r2SCAN run on Cl₂N₂Ti₃ [R-3m, No. 166] finished: B0 = 52 GPa
Boltzmann equation in PET-OMat, on a structure that the potential relaxed and DFT didn't run on CrGe₂NaO₆ [R-3, No. 148], temperature: 300 finished: Tr(κL)/3 at 300 K (BTE, ML interatomic potential) = 7.15 W/mK, κph at 300 K along the most thermally conductive direction, from the BTE using a machine learning potential (MLP) = 10.07 W/mK, lattice thermal conductivity along the least conductive direction at 300 K (BTE, machine-learned potential) = 1.31 W/mK, ratio of maximum to minimum directional lattice thermal conductivity at 300 K from the Boltzmann transport equation with a machine learning interatomic potential = 7.67, directionally averaged lattice thermal conductivity κL of the isotopically pure crystal at 300 K from the phonon BTE with an ML potential = 7.32 W/mK, mode-averaged relative phonon linewidth ⟨Γ/ω⟩ (MLFF + BTE, 300 K) = 2.36 %
Boltzmann equation in r²SCAN+U run on Nd₃Ni₂O₉Ta [P2₁/c, No. 14] (remark: without scattering by spins) finished: average lattice thermal conductivity at 300 K (r2SCAN+U) = 3.20 W/mK
r2SCAN run on Ti₂CH₂ [P3m1, No. 156] finished: r2SCAN resistivity of a square wire of width 8 nm at 300 K, including any spin-orbit correction = 39.9 μΩ·cm, τ_Drude (300 K, r2SCAN, SOC-corrected where applicable) = 25.0 fs, ρph(77 K) from Ziman's resistivity formula = 0.78 μΩ·cm, r2SCAN plasma energy including any spin-orbit correction = 3.43 eV, phonon-limited TCR at 300 K (r2SCAN, including any SOC correction) = 0.528 % per K, resistivity anisotropy ρ_max/ρ_min (r2SCAN, with any spin-orbit correction) = 1.00
HSE06 run on O₄Rh₂Sr [P2/c, No. 13] finished: calculated electronic band gap = 3.3 eV
r2SCAN run on Sc₄Te₇Tl [P-3m1, No. 164] finished: B0 = 23 GPa
r2SCAN run on Ag₄HgP₁₂ [P2₁/c, No. 14] finished: V/N = 20 Å3/atom
r2SCAN run on AgOPTh [P4/nmm, No. 129] finished: V/N = 17 Å3/atom
r2SCAN run on Bi₃LuO₆ [P2/c, No. 13], (111) slab finished: surface formation energy = 0.4 J/m2
r²SCAN+rVV10 run on K2InGaSn4 [Cc] finished: mass density = 5.10 g cm⁻³, cohesive energy per atom = 2.95 eV per atom
strained cells' levels (r²SCAN, without spin-orbit coupling) run on Te8S [C2], temperature: 900, bands: hse06, carriers: electrons, doping: 19 finished: conduction-band deformation potential = 1.5 eV
r2SCAN run on LaO₅S₂Ti₂Y [P4/nmm, No. 129] finished: shear modulus μ = 62 GPa, Young's modulus E = 160 GPa
HSE06 run on GaO₆SbZn₂ [R3, No. 146] finished: calculated electronic band gap = 3.5 eV
r²SCAN+rVV10 run on Ga₄NiSi₂₇Sr₁₆ [P-6m2, No. 187] finished: E_form = -0.5 eV per atom
Boltzmann equation in r²SCAN run on O₆Sn₂Zr [Pnnm, No. 58], temperature: 300 finished: orientationally averaged κ_lat at 300 K from r2SCAN = 26.8 W/mK, minimum over directions of the lattice thermal conductivity κl at 300 K from r2SCAN Boltzmann transport = 19.47 W/mK, highest-to-lowest directional ratio of lattice thermal conductivity κl at 300 K obtained by solving the BTE with r2SCAN force constants = 1.92, mean ratio of phonon line width to phonon frequency at 300 K (DFT-BTE, r2SCAN) = 1.13 %, relative coherence contribution to the lattice thermal conductivity at 300 K (BTE, r2SCAN) = 3.41 %
PBEsol run on Ca₅F₁₆H₄O₁₀Tm₁₀ [P-3m1, No. 164] (remark: 4f moments left out) finished: net magnetization = 0.0 Bohr magnetons per atom
r2SCAN run on gamma-CMo [P-6m2, No. 187] finished: net magnetization = 0.0 Bohr magnetons per atom
r2SCAN run on BRh₂ [Pbcn, No. 60] finished: E_form = -0.3 eV per atom
Boltzmann equation in PET-MAD, on a structure that the potential relaxed and DFT didn't run on ZnInAl2As3Se [R3m], temperature: 300 finished: relative coherence contribution to the lattice thermal conductivity at 300 K (BTE, machine-learned potential) = 0.65 %, fraction of the scattering of heat-carrying phonons arising from four-phonon (4ph) processes at 300 K in a Boltzmann transport calculation with a machine learning interatomic potential (MLIP) = 13.8 %, phonon mean free path at 50% cumulative lattice thermal conductivity at 300 K (BTE, machine-learning potential) = 116.1 nm, MLIP lattice thermal conductivity in the a direction at 300 K from the phonon BTE = 16.27 W/mK, κL along b at 300 K (BTE, MLIP) = 16.27 W/mK, lattice contribution to the c-axis thermal conductivity at 300 K from Boltzmann transport theory with a machine learning potential (MLP) = 10.28 W/mK
r²SCAN+rVV10 run on BiPtSe [P2₁3, No. 198] finished: V/N = 23 Å3/atom
r²SCAN+D4 run on PtTe [P6₃mc, No. 186] finished: B0 = 55 GPa
Ziman's formula (on r²SCAN's electron-phonon coupling, with PBEsol's spin-orbit correction) run on ordered SnSb₀.₅As₀.₅ [R-3m, No. 166], spin-orbit: if heavy finished: phonon-limited TCR at 300 K (r2SCAN, including any SOC correction) = 0.346 % per K
r²SCAN+rVV10 run on ordered Hf₀.₅Zr₀.₅Cl₄ [I-4m2, No. 119] finished: shear modulus μ = 29 GPa, Young's modulus E = 73 GPa
r2SCAN run on C54 TiSi2 [Fddd] finished: shear modulus μ = 122 GPa, Young's modulus E = 288 GPa [experiment: shear modulus 116.9 GPa (single crystal, Hill average of Nakamura's measured elastic constants), Young's modulus 255.6 GPa (orthorhombic)]